First-principles data

PBEsol run on TaIr2Cu (space group I4/mmm), +1.6% biaxial (001) strain at constant perpendicular cell length finished: minimum optical phonon frequency ω_min at the Γ point (imaginary modes negative) = 126.3 cm-1
PET-OMat-S (machine-learned potential) run on HfZr3Au2 (space group P4mm) finished: C44 = 69.53 GPa, isotropic Poisson ratio (VRH) = 0.331, longitudinal acoustic velocity (polycrystalline average) = 3.967 km/s, transverse elastic wave velocity in the polycrystal = 1.992 km/s, Debye temperature from elastic constants = 240.7 K
SOGGA run on CaPbScIn (space group F-43m) finished: minimum optical phonon frequency ω_min at the Γ point (imaginary modes negative) = 98.95 cm-1
r2SCAN run on Ca4Cu3AuGa2 (space group Cm) finished: theoretical density = 5.407 g/cc, average nearest-neighbor distance ⟨dNN⟩ = 2.739 Å, lattice parameter along the a axis = 6.945 Å, b-axis length = 8.969 Å, cell length c = 6.958 Å, lattice parameter β (conventional cell) = 103.1 °
SCAN run on Cd6S2Te3Se (space group P1), on the lattice of Hg6S2Te3Se finished: computed Eg = 0.84 eV
rMGGAC run on S (space group P42/mnm) finished: DOS near EF (about ±0.2 eV) = 0.524 states/eV per atom, average vF = 5.311 10⁵ m/s
PET-OMat-S+D3(BJ) (machine-learned potential) run on Ca2SCl2 (space group R-3m) finished: bulk modulus K = 27 GPa
LDA run on Al2SnSe (space group I-42d) (remark: doubtful: it includes the strain energy of another functional's geometry) finished: formation energy per atom = -0.21 eV atom⁻¹
r2SCAN run on HfWO4 (space group I41md) finished: theoretical density = 9.953 g/cc, average nearest-neighbor distance ⟨dNN⟩ = 1.994 Å, lattice parameter along the a axis = 6.834 Å, cell length c = 6.092 Å, mean bond length between the Hf site and its 6 nearest neighbours = 2.115 Å
vdW-DF-C09 run on Mg2Pb2SnS5 (space group R3m), +2.4% uniaxial strain along [0001] finished: volume per atom = 22.7 A^3/atom
BEEF-vdW run on Mg2HfZn6 (space group P6/mmm) finished: DOS near EF (about ±0.2 eV) = 0.451 states/eV per atom
PBEsol run on VAl (space group Cm) finished: volume per atom = 14.0 A^3/atom
SG4 run on LaLuAg2Cu2Zn6 (space group Imm2) finished: volume per atom = 16.9 A^3/atom
MACE-MPA-0 (machine-learned potential) run on V3Co4Zn (space group R-3m), at the lattice parameters of Ti3Co4Zn finished: minimum optical phonon frequency ω_min at the Γ point (imaginary modes negative) = 75.39 cm-1
vdW-DF-cx run on Ti4C3 (space group Cmmm) finished: DOS near EF (about ±0.2 eV) = 0.446 states/eV per atom
HISS run on ZrNbCN (space group P21/m) finished: DOS near EF (about ±0.2 eV) = 0.264 states/eV per atom
HSE06 run on NaGaO2 (space group I-42d), -3% biaxial strain in the (100) plane, other dimensions held finished: computed Eg = 4.71 eV
PET-OMat-S (machine-learned potential) run on cubic KTaO3 finished: average κL at 300 K = 10.78 W/m-K, orientation-averaged phonon thermal conductivity at 300 K for isotopically pure material = 10.84 W/m-K; vs lab value: thermal conductivity = 13.1 W/(m K) (300 K)
LDA run on NiPdCu8In2 (space group Immm) (remark: doubtful: it includes the strain energy of another functional's geometry) finished: formation energy per atom = -0.02 eV atom⁻¹
HSE06 run on Sc2S (space group P63mc) finished: formation energy per atom = -1.36 eV atom⁻¹
r2SCAN+rVV10 run on Ni2VPO7 (space group Cm) finished: formation energy per atom = -2.05 eV atom⁻¹
PBEsol run on SbPSe (space group Immm) finished: theoretical density = 5.715 g/cc, average nearest-neighbor distance ⟨dNN⟩ = 2.552 Å, lattice parameter along the a axis = 3.818 Å, b-axis length = 5.325 Å, cell length c = 13.24 Å, mean bond length between the Sb site and its 9 nearest neighbours = 3.014 Å
PET-OMat-S+D3(BJ) (machine-learned potential) run on SrMg5N2Sb2 (space group I4/mmm) finished: volume per atom = 18.0 A^3/atom
HSE06 run on V2WMo (space group Fm-3m) finished: DOS near EF (about ±0.2 eV) = 0.644 states/eV per atom, average vF = 6.976 10⁵ m/s
HSE06 run on SiS2 (space group Pna21), -0.75% biaxial strain in the (001) plane finished: maximum first-shell bond length around sulfur = 2.147 Å, perpendicular strain ε⊥ along the (001) normal = 0.143 %
r2SCAN run on CdPtSn2O6 (space group Cmmm), uniaxially strained by -0.75% along [001] finished: DOS near EF (about ±0.2 eV) = 0.061 states/eV per atom, ΔE vs. the undeformed cell = 0.531 meV/atom, stress along the uniaxial loading direction (positive for tension) = -1.810 GPa
PBEsol run on Cu2O3 (space group Fdd2) finished: VRH shear modulus G = 45.95 GPa, VRH Young's modulus = 120.9 GPa, isotropic Poisson ratio (VRH) = 0.316, longitudinal acoustic velocity (polycrystalline average) = 5.343 km/s, transverse elastic wave velocity in the polycrystal = 2.773 km/s, Debye temperature from elastic constants = 432.8 K
AM05 run on CoGe2 (space group Cmce), strained +1.8% in shear between [001] and [100] finished: DOS near EF (about ±0.4 eV) = 0.456 states/eV per atom
PBEsol run on NbV3C4 (space group Pmmm) (remark: without LO-TO splitting) finished: highest optical phonon frequency at Γ = 730 cm-1
LAK run on CoSnGe (space group F-43m) finished: computed Eg = 0.00 eV
r2SCAN+SOC run on BaAgGe (space group P4/nmm) finished: formation energy per atom = -0.38 eV atom⁻¹
PET-OMat-S+D3(BJ) (machine-learned potential) run on Sn3Pt2S8Se2 (space group P3m1) finished: volume per atom = 20.8 A^3/atom